First-principles data

Formula; Space group; Theory; Remark; E_form [eV/atom]; expt.
orthorhombic ordered Ga₀.₂Al₀.₈Sb; No. 44; revTPSS; doubtful: it includes the strain energy of another functional's geometry; -0.09; -
In3PSb2; P3m1; PET-OMAD-S (machine-learned potential); -; -0.07; -
rhombohedral ordered Ga₀.₇₅Al₀.₂₅As; No. 160; DFT-LDA; doubtful: it includes the strain energy of another functional's geometry; -0.37; -
B11 TiAg; P4/nmm; DFT-LDA; doubtful: it includes the strain energy of another functional's geometry; -0.04; formation enthalpy = -3.199 kJ/mol (powder, direct synthesis calorimetry)
TaWO4; Cmmm; revPBE; -; -2.02; -
In2AlAs3; Imm2; GGA-PBEsol; -; -0.28; -
rhombohedral AsSb₃; No. 160; PET-OMat-S (machine-learned potential); -; 0.01; -
rhombohedral AsBi₄Ga₄In₄Sb₃; No. 160; PBE+D3; doubtful: it includes the strain energy of another functional's geometry; 0.00; -
tetragonal MnNbO₄; No. 119; GGA-PBE; -; -2.21; -
tetragonal CsO₂; -; MACE-MPA-0 (machine-learned potential); -; -1.05; formation enthalpy = -289.5 kJ/mol (single crystal, 298 K)
CdZn3Te4; Pm; GGA-PBEsol; -; -0.38; -
orthorhombic Br₆CdHg₃I₂; No. 25; MACE-MPA-0+D3(BJ) (machine-learned potential); -; -0.77; -
Cu3In2AlO6; C2/m; GGA-PBE; -; -1.38; -
orthorhombic CRe₂SiY; No. 63; GGA-PBEsol; -; -0.48; -
orthorhombic HfO₈TiV₂; No. 21; rSCAN; doubtful: it includes the strain energy of another functional's geometry; -3.07; -
orthorhombic NbS₄Ti; No. 65; GGA-PBEsol; -; -1.10; -
BaSr3Sn4O8; P1; GGA-PBEsol; -; -2.10; -
monoclinic ordered Cs₂Sb₁.₅P₁.₅; No. 8; r²SCAN; doubtful: it includes the strain energy of another functional's geometry; -0.52; -
monoclinic AsGa₅N₂P₂; No. 8; PBE+D3(BJ); doubtful: it includes the strain energy of another functional's geometry; -0.29; -
WMoS4; Pmma; DFT-LDA; doubtful: it includes the strain energy of another functional's geometry; -1.07; -
monoclinic AgF₄H₂Na; No. 12; SCAN; doubtful: it includes the strain energy of another functional's geometry; -1.86; -
monoclinic FePb₂PdSn₂; No. 5; GGA-PBE; doubtful: it includes the strain energy of another functional's geometry; 0.00; -
cubic Ac₃La; No. 221; PET-OMat-S (machine-learned potential); -; 0.01; -
orthorhombic GaN₃Sc₂; No. 71; GGA-PBE; doubtful: it includes the strain energy of another functional's geometry; -1.22; -